## MnRb₂I₅Br (I4mm)
PBEsol results
net moment: 0.34 μB per atom

## ordered Sn₀.₁Si₀.₉ (I4̄), in the unit cell of GeSi₉
LDA results
theoretical band gap: 0.40 eV

## WSe₂ (R3m), in the unit cell of WS₂
rev-vdW-DF2 results
mean distance to the nearest neighbour: 2.508 Å
mean distance from the Se site to its 3 nearest neighbours: 2.509 Å

## calcite-type GaBO3 (R-3c), -0.8% uniaxial strain along [0001]
PBEsol results
lattice constant a: 4.597 Å
lattice constant c: 14.06 Å
density: 4.977 g/cm³
mean distance to the nearest neighbour: 1.505 Å
shortest distance from O to its first shell of neighbours: 1.382 Å
longest distance from O to its first shell of neighbours: 1.382 Å
experiment: unstrained GaBO3 (R-3c): a = 4.571, c = 14.192 Å (single crystal, 293 K, single-crystal X-ray diffraction)

## MoV₅Si₂ (P4̄m2)
HSE06 results
theoretical band gap: 0.00 eV

## Te₂Se (P6₃mc)
BEEF-vdW results
lowest optical phonon at the zone centre (negative if imaginary): 16.98 cm⁻¹

## Ga₃BP₄ (Amm2)
PBEsol results
bulk modulus: 97 GPa

## InAgIrZr (F4̄3m)
PBEsol results
density of states within about 0.2 eV of the Fermi level: 0.714 states/eV per atom
mean Fermi velocity: 3.749 10⁵ m/s